DFT results

An atomically thin sheet of HfSeO was studied in HSE06@PBE, where its calculated direct gap Eg,dir equals 2.697 eV. Within PBE, CsYO2 in P63/mmc is found to have a calculated direct gap Eg,dir of 3.109 eV. Within r2SCAN, Li2TaNbO6 in R-3 (2.5 GPa) is found to have a calculated direct gap Eg,dir of 3.404 eV. Within HSEsol, ScNbO4 in Cmmm (+1.2% shear strain between [100] and [001]) is found to have a calculated direct gap Eg,dir of 3.596 eV. Measurements on unstrained ScNbO4 (monoclinic wolframite-type, P2/c) find a band gap of 4.8 eV (powder, UV-vis diffuse reflectance). In2Al8P5Sb5 in Cm (+3% uniaxial strain along [010]) was studied in r2SCAN, where its calculated direct gap Eg,dir equals 0.874 eV. Within GFN1-xTB (tight binding), TiO2 in P3121 (+1% strain along the [0001] axis, no transverse cell relaxation) is found to have a calculated direct gap Eg,dir of 3.164 eV. When unstrained TiO2 (anatase, I41/amd) is measured, the smallest direct gap is 3.5 eV. ZnSiO3 in C2/m (+3% uniaxial strain along [010]) was studied in PBE0@PBE, where its calculated direct gap Eg,dir equals 5.330 eV. Within PBE, HgZn4S5 in I-4m2 is found to have a calculated direct gap Eg,dir of 1.180 eV. MgZnSn4O10 in Amm2 (biaxial ε∥ = +2%, (001) plane) was studied in r2SCAN, where its calculated direct gap Eg,dir equals 2.068 eV. Within LDA, Na3Ag2F5 in Immm (-2% axial strain in the [001] direction) is found to have a calculated direct gap Eg,dir of 1.077 eV. Within HSE03, anatase HfO2 in I41/amd is found to have a calculated direct gap Eg,dir of 6.139 eV. Experiment gives HfO2 (phase not stated) a smallest direct gap of 5.9 eV. Ba2ZrTiO6 in Fm-3m (+3% axial strain in the [001] direction) was studied in PBEsol, where its calculated direct gap Eg,dir equals 2.312 eV. Within HSE06@PBE, Mg2GeSiO6 in Cc (+3.6% uniaxial strain along [010], other dimensions held) is found to have a calculated direct gap Eg,dir of 5.497 eV. Ga2B2N3P in Cm was studied in HSE06@PBE, where its calculated direct gap Eg,dir equals 2.010 eV. Ge3Si3N8 in P31c was studied in WC, where its calculated direct gap Eg,dir equals 3.662 eV. cubic Rb3Bi in Fm-3m was studied in revPBE+D3(BJ), where its calculated direct gap Eg,dir equals 0.341 eV. Within WC, K4BeP2 in R-3m is found to have a calculated direct gap Eg,dir of 1.119 eV. KScBr4 in Cmmm (+4.5% [001]/[100] shear strain) was studied in PBEsol, where its calculated direct gap Eg,dir equals 2.365 eV. Mg2SnSiN4 in I-4 (-2% biaxial strain in the (001) plane) was studied in PBEsol, where its calculated direct gap Eg,dir equals 2.429 eV. Ba2LaTaO6 in R-3 was studied in GW (G0W0@PBEsol), where its calculated direct gap Eg,dir equals 5.338 eV. Within HSE06@PBE, HfSnO4 in Cmmm (+2.4% uniaxial strain along [100], other dimensions held) is found to have a calculated direct gap Eg,dir of 3.926 eV. Mg2ZrGeO6 in R3 was studied in GW (G0W0@PBEsol), where its calculated direct gap Eg,dir equals 5.786 eV. alpha-GeTe (3 GPa) was studied in LDA, where its calculated direct gap Eg,dir equals 0.286 eV. An atomically thin sheet of MoSe2 (uniaxial strain of -1.2% in the sheet plane, transverse to the shortest primitive vector) was studied in LDA, where its calculated direct gap Eg,dir equals 1.685 eV.